Computed values

Formula	Space group	System	experiment	Functional	Bulk modulus B [GPa]
BaTaSbO6	F-43m, #216	-	-	MACE-MPA-0+D3(BJ) (machine-learned potential)	174
intermetallic IrCo7	P-6m2, #187	-	-	PET-OMat-S (machine-learned potential)	183
intermetallic Mg3Bi	Pm-3m, #221	-	-	GGA-PBEsol	43
PbGe	F-43m	-	-	GGA-PBEsol	43
calcium zirconium molybdenum oxide CaZrMoO6	P312, #149	-	-	MACE-MPA-0 (machine-learned potential)	86
α-Ga2O3	R-3c, #167	-	bulk modulus 220 GPa (powder, synchrotron X-ray diffraction in a diamond-anvil cell)	GGA-PBE	200
barium zirconium tin oxide Ba2ZrSnO6	P4/mmm, #123	-	-	MACE-MPA-0+D3(BJ) (machine-learned potential)	147
CsTiOSe	Pmm2, #25	-	-	MACE-MPA-0 (machine-learned potential)	33
cobalt palladium nickel silicide CoPdNi2Si8	Cm, #8	-	-	PET-OMat-S (machine-learned potential)	145
molybdenum manganese silicide MoMn2Si	Fm-3m, #225	-	-	PET-OMat-S (machine-learned potential)	264
intermetallic MoPb2	P6_222, #180	-	-	GGA-PBE	90
potassium thallium chloride KTlCl2	P-3m1, #164	-	-	RPBE	15
Ni6SbSe2	I4mm, #107	-	-	PET-OMat-S (machine-learned potential)	118
sodium lanthanum titanium oxide NaLaTi2O6	P4/mmm, #123	P = 12 GPa	-	GGA-PBE	228
zinc chloride ZnCl2	R-3m, #166	-	ZnCl2 (phase not stated): bulk modulus 15.1 GPa (low-pressure phase)	LDA	34
Lu2CuGa8	P4/mmm	-	-	r²SCAN	80